Calculated properties

InGa5Sb6 [P3m1] by MACE-MPA-0+D3(BJ) (machine-learned potential) → heat of formation -0.1 eV per atom
B2 Hf1 O6 Pb1 [R-3] by GGA-PBEsol → heat of formation -2.6 eV per atom
Al1 N7 Sc6 [Immm] by GGA-PBEsol → heat of formation -1.9 eV per atom
Ga2 Pd1 Ru1 [P4/mmm] by r²SCAN → heat of formation -0.5 eV per atom
Ag1 Mg1 Y2 [P4/mmm] by GGA-PBEsol → heat of formation -0.2 eV per atom
Ir1 Pt7 [Fm-3m] by HSE (remark: doubtful: it includes the strain energy of another functional's geometry) → heat of formation 0.0 eV per atom
2H-molybdenum(IV) telluride by rVV10 → heat of formation -0.2 eV per atom; vs experiment: MoTe2 (P21/m): formation enthalpy -84 kJ/mol (powder, 298.15 K, quoted from O'Hare and Hope)
Ni1 Si4 Zr1 [R-3m] by WC (remark: doubtful: it includes the strain energy of another functional's geometry) → heat of formation -0.5 eV per atom
beta-beryllium monoxide by WC → heat of formation -2.8 eV per atom; vs experiment: BeO (P63mc): formation enthalpy -610.9 kJ/mol, or -3.166 eV/atom (298 K)
TaRh [P4/mmm] by PET-MAD-S 1.6 (machine-learned potential) → heat of formation -0.5 eV per atom
Mo1 Nb2 Ti1 [F-43m] by PET-OMat-S (machine-learned potential) → heat of formation 0.0 eV per atom
As1 Co4 P3 S3 Se1 [R3] by r²SCAN → heat of formation -0.5 eV per atom
Cs2 S2 Te1 [Cmc2_1] by MS2 (remark: doubtful: it includes the strain energy of another functional's geometry) → heat of formation -1.0 eV per atom
Hg1 Mg5 S3 Se3 [P3m1] by GGA-PBEsol → heat of formation -1.1 eV per atom
C1 Hf1 O1 Zr1 [P4/mmm] by GGA-PBEsol → heat of formation -1.8 eV per atom
Zr5Co4Cu [P4/mmm] by HSE → heat of formation 0.0 eV per atom
HfMo3CN3 [Amm2] by SevenNet-l3i5 (machine-learned potential) (remark: doubtful: it relaxed to a cell whose proportions differ from the given one's by over 8%) → heat of formation -0.5 eV per atom
Ba1 Bi2 Cu2 La1 [P-3m1] by GGA-PBEsol → heat of formation -0.6 eV per atom
Ge2 Se3 [R-3] by mBEEF (remark: doubtful: it includes the strain energy of another functional's geometry) → heat of formation 0.0 eV per atom
Au1 Ni2 Si1 [P4/mmm] by HSE → heat of formation -0.1 eV per atom
Bi2 Ge2 Se3 Te3 [Cm] by MACE-MPA-0+D3(BJ) (machine-learned potential) → heat of formation -0.2 eV per atom
Cl6 Cs1 Na1 Sn2 [R3] by GGA-PBEsol → heat of formation -1.4 eV per atom
Mg3 S2 Te1 [Cmc2_1] by GGA-PBEsol → heat of formation -1.2 eV per atom
La6Pb3O2 [I4/mmm] by r2SCAN+rVV10 → heat of formation -1.7 eV per atom